Calculated properties

We ran SevenNet-l3i5 (machine-learned potential) on Pb2ZrSnO6 (lead zirconium tin oxide) (space group P4/mmm, no. 123) and found that its V/N is 14 Å³ per atom. We ran GGA-PBEsol on Heusler Co2MnGa and found that its V/N is 11 Å³ per atom. We ran LDA on Sn3PbO4 (tin lead oxide) (space group R3m, no. 160) (P = 1 GPa) and found that its V/N is 19 Å³ per atom. Experiment gives CdS (P63mc) at ambient pressure a volume of 25.12 Å³/atom (diffraction). When wurtzite cadmium sulfide (P = 1 GPa) is calculated with GGA-PBE, the V/N is 26 Å³ per atom. We ran GGA-PBEsol on Zr5AgSn3 intermetallic (space group P63/mcm, no. 193) and found that its V/N is 21 Å³ per atom. We ran PET-OMAD-S (machine-learned potential) on MgCd2ZnTe4 (space group Pm) (at 4.5 GPa) and found that its V/N is 30 Å³ per atom. When AlB3N4 (space group Pmm2) (at 4 GPa) is calculated with PBE+D3(BJ), the V/N is 9 Å³ per atom. When AuCdSb (space group F-43m) (+1.2% uniaxial strain along [001]) is calculated with GGA-PBE, the V/N is 25 Å³ per atom. When PbGe3 (lead germanide) (space group P3m1, no. 156) is calculated with LDA, the V/N is 25 Å³ per atom. We ran GGA-PBE on Na2CoCrO4 (sodium cobalt chromium oxide) (space group P-3m1, no. 164) and found that its V/N is 10 Å³ per atom. When PbTiO2S (space group P4/mmm) (at 5 GPa) is calculated with GGA-PBEsol, the V/N is 15 Å³ per atom. We ran LDA on ZrCrN2 (zirconium chromium nitride) (space group P4/mmm, no. 123) ((001) in-plane biaxial strain of +2.25%) and found that its V/N is 11 Å³ per atom.